Computed values

When Lu2O3 (Ia-3) is measured, the band gap is 5.5 eV. Lu$_2$O$_3$ in R$\bar{3}$c was studied in r²SCANh, where its theoretical band gap equals 5.59 eV. Within DFT (r2SCAN), Ge$_3$RhY in I4mm is found to have a theoretical band gap of 0.00 eV. Within DFT (r2SCAN), NaNiO$_5$V in P$\bar{1}$ is found to have a theoretical band gap of 0.57 eV. Within hybrid DFT (HSE06), Lu4Hf2O7N2 in C2/m is found to have a theoretical band gap of 4.38 eV. AgBS$_5$Zn$_3$ in P1 was studied in r²SCANh, where its theoretical band gap equals 3.24 eV. FeSe$_4$V$_2$ in Cmmm was studied in DFT (r2SCAN), where its theoretical band gap equals 0.00 eV. As measured, As2S3 (P21/c) has a band gap of 2.5 eV (monoclinic). orpiment (As$_2$S$_3$) was studied in hybrid DFT (HSE06), where its theoretical band gap equals 2.78 eV. Experimentally, CuS3Ta (Pnma) has an optical gap of 1.0 eV (roughly, at an unstated temperature, by diffuse reflectance, on a powder). Within hybrid DFT (HSE06), CuS$_3$Ta in Pnma is found to have a theoretical band gap of 1.05 eV. AsBO$_3$ in P2$_1$/c was studied in DFT-PBE, where its theoretical band gap equals 4.88 eV. In the lab, GaLaO3 (Pnma) shows a band gap of 4.4 eV. Within hybrid DFT (HSE06), rhombohedral perovskite GaLaO$_3$ is found to have a theoretical band gap of 5.49 eV. Ge$_2$Hf$_3$Ti in P4$_2$/mmc was studied in DFT (r2SCAN), where its theoretical band gap equals 0.00 eV. Within hybrid DFT (HSE06), BP$_2$Rb$_3$ in C2/c is found to have a theoretical band gap of 2.25 eV. When B2O3 (α, hexagonal, P3121) is measured, the band gap is 9.0 eV. B2O3 in P1 was studied in DD-r²SCANH, where its theoretical band gap equals 12.70 eV. DyAu₄In in F4̄3m was studied in DFT-PBE (remark: 4f levels left out), where its theoretical band gap equals 0.00 eV. Measurements on BaCd2P2 (P-3m1) find a band gap of 1.51 eV (extrapolated with Varshni's formula, for 0 K, by photoluminescence). Within hybrid DFT (HSE06), BaCd2P2 in I4/mmm is found to have a theoretical band gap of 0.70 eV. Measurements on MgO2Zn (alloy, P63mc) find a band gap of 4.5 eV (film). Within hybrid DFT (HSE06), MgO$_2$Zn in Cm is found to have a theoretical band gap of 3.83 eV. FNaRaSe in R$\bar{3}$m was studied in hybrid DFT (HSE06), where its theoretical band gap equals 3.40 eV. F$_4$Fe in R$\bar{3}$ was studied in r²SCAN+U+rVV10, where its theoretical band gap equals 1.82 eV. Within DFT (r2SCAN), BiCl$_6$K$_2$ in P2$_1$/c (spin-restricted) is found to have a theoretical band gap of 0.00 eV. Within hybrid DFT (HSE06), alpha-AsGaO$_4$ is found to have a theoretical band gap of 5.41 eV. Rb2LiAlF6 in R3 was studied in hybrid DFT (HSE06), where its theoretical band gap equals 8.33 eV. Within hybrid DFT (HSE06), C$_6$CdI$_2$ in R$\bar{3}$m is found to have a theoretical band gap of 0.00 eV. Within r²SCAN+rVV10, BiKS$_4$Zr in P$\bar{1}$ is found to have a theoretical band gap of 2.04 eV. Ir$_2$S$_3$ in Pbcn was studied in hybrid DFT (HSE06), where its theoretical band gap equals 1.79 eV.